HSE06 predicts that the MgTi4O8(001) surface [No. 216] (4.2 Å film) has a calculated band gap of 0.00 eV.
r2SCAN predicts that the Mn2CoZn(110) surface [No. 216] (8.0 Å film) (remark: doubtful: it includes the strain energy of another functional's geometry) has a surface energy of 1.53 J/m².
r2SCAN+SOC gives a nitrogen-for-carbon substitution (NC) in Ti6GaC [No. 148] (1 in 4) a substitution energy of -2.17 eV.
HSE06 gives the LaNiBi(110) surface [No. 216] (7.0 Å film) an electron affinity of 3.31 eV.
r2SCAN gives a germanium-for-aluminum substitution (GeAl) (site 6 of 6) in Al3PAsSb [No. 1] (1 in 24) a lattice constant a of 4.073 Å, a lattice constant b of 7.081 Å, a lattice constant c of 10.79 Å, a mean distance from the doped site to its 4 nearest neighbours of 2.559 Å and a change in volume per atom of -0.315 %.
HSE06 predicts that the Ti2V4W3(11-20) surface [No. 164] (8.7 Å film) has a density of states within about 0.2 eV of the Fermi level of 0.941 states/eV per atom.
LAK gives NaSbSe2 [No. 12] a mean electron mass of 0.22 electron masses.
r2SCAN+D3(BJ) predicts that a neutral gallium vacancy (VGa) (site 3 of 4) in InGa4N5 [No. 8] (30-atom cell) has a calculated widest gap near the Fermi level of 0.532 eV and a calculated gap between filled and empty levels of 0.262 eV. Experimentally, InGa4N5 (alloy, P63mc) has a band gap of 2.58 eV (film, 51 nm, band-edge photoluminescence peak).
HSE12s predicts that Ni4In3Bi3 [No. 6] has a density of states within about 0.4 eV of the Fermi level of 0.396 states/eV per atom.
rev-vdW-DF2 gives a mercury-for-zinc substitution (HgZn) in Au2ZnAt4 [No. 111] (1 in 4) a calculated gap between filled and empty levels of 0.000 eV.
rev-vdW-DF2 gives a platinum-for-hafnium substitution (PtHf) (12-fold site) in Hf5Te4 [No. 87] (10% Pt) a density of states within about 0.4 eV of the Fermi level of 0.570 states/eV per atom.
r2SCAN+SOC gives the (11-20) surface of Ca2MgIn6 [P-3m1] (9.6 Å film) a work function of 3.96 eV.
DD-RSH-CAM predicts that a silicon-for-indium substitution (SiIn) (site 2 of 2) in KInBr3 [No. 147] (1 in 8) has a calculated widest gap near the Fermi level of 2.191 eV, a calculated gap between filled and empty levels of 1.819 eV, a net spin moment of the cell of 1 μB and a largest spin moment on one atom of 0.315 μB.
r2SCAN gives a neutral cadmium vacancy (VCd) (site 1 of 4) in Cd2ZnS2Te [No. 156] (36-atom cell) a mean outward shift of the defect site's first shell of neighbours of -0.108 Å and a largest shift of a host atom of 0.291 Å.
LDA gives Sc substituting for Te (3-fold site) in Ga2Te5 [I4/m] (1 in 20) a net spin moment of the cell of 0.987 μB and a largest spin moment on one atom of 0.189 μB.
LAK predicts that the Fr4TlBr5(110) surface [No. 79] (16.0 Å film) has a calculated band gap of 4.05 eV.
r2SCAN predicts that NbWOs6 [No. 164] has a density of states within about 0.4 eV of the Fermi level of 0.889 states/eV per atom.
PBEsol predicts that the (100) surface of RbAgH2Br4 [I222] (9.2 Å film) has an electron affinity of 3.35 eV.
r2SCAN predicts that a neutral hydrogen interstitial defect (H_{i}) in Sc6Sn2O [No. 164] (27-atom cell) has a largest shift of a host atom of 0.008 Å.
EAM (force field) gives Co4Fe4Pd3PtNi4 [No. 12] a bulk modulus of 159 GPa.
rev-vdW-DF2 predicts that SnSiS3 [No. 161] (remark: doubtful) has a mean electron mass of 0.79 electron masses.
r2SCAN+SOC gives a neutral nitrogen vacancy (VN) in Sr2RuGaN [No. 123] (30-atom cell) a density of states within about 0.4 eV of the Fermi level of 0.570 states/eV per atom.
TM predicts that PtCuAl2 [No. 225] has a density of states within about 0.4 eV of the Fermi level of 0.214 states/eV per atom.
HSE06 gives a phosphorus-for-oxygen substitution (PO) (site 4 of 6) in aluminum orthoniobate [No. 3] (1 in 24) (remark: doubtful: differences from other cells or methods may come from unequal k-meshes, smearings or other settings) a largest spin moment on one atom of 0.494 μB.